Calculated properties

SOGGA gives Ti2Zr2BiSb (Cmcm) an atomic volume of 20.7 Å³ per atom.

PET-MAD-S 1.6 (machine-learned potential) gives SrP4 (P21/c, #14) an atomic volume of 25.5 Å³ per atom.

SCAN gives ordered Hg0.25Cd0.75S0.75Se0.25 (R3m, #160) an atomic volume of 26.2 Å³ per atom.

PET-OMat-S (machine-learned potential) gives TiV2Mn (Immm) an atomic volume of 13.4 Å³ per atom.

r2SCAN predicts that ordered PbS1.5Se0.25Te0.25 (R3m, #160) has an atomic volume of 30.2 Å³ per atom.

optB88-vdW gives ordered PbSe0.5Te0.5 (R-3m, #166) ((0001) biaxial strain, ε = -1.5%) an atomic volume of 33.3 Å³ per atom.

PET-MAD-S 1.6 (machine-learned potential) predicts that ordered Ga0.25Al0.75N (Amm2, #38) has an atomic volume of 10.7 Å³ per atom.

HSE12s gives Nb2PdSi2 (Immm, #71) (under uniaxial strain of +1.5% in the [100] direction) an atomic volume of 15.1 Å³ per atom.

LDA predicts that Rb2TeBr4 (I4/mmm, #139) has an atomic volume of 35.4 Å³ per atom.

MACE-MPA-0 (machine-learned potential) predicts that As3O4I (P4/mmm, #123) has an atomic volume of 14.8 Å³ per atom.

PBEsol gives KBa2TlI6 (R3, #146) an atomic volume of 49.8 Å³ per atom.

rigid-ion Morse (force field) gives LiNbO3-type MgSiO3 an atomic volume of 8.9 Å³ per atom. Measurements on MgSiO3 (Pbca) find a volume of 10.39 Å³/atom (diffraction).

r²SCAN+rVV10 gives ordered GaP0.5As0.375Sb0.125 (P3m1, #156) an atomic volume of 21.9 Å³ per atom.

r2SCAN gives ZrNb3C2N2 (Pmmm, #47) an atomic volume of 11.3 Å³ per atom.

r2SCAN predicts that SrLi2PtPb (I4mm, #107) has an atomic volume of 23.1 Å³ per atom.

OFR2 gives Al (Fm-3m, #225) (under uniaxial strain of -1.2% in the [111] direction) an atomic volume of 15.8 Å³ per atom. When unstrained Al (Fm-3m) is measured, the volume is 16.60 Å³/atom (diffraction).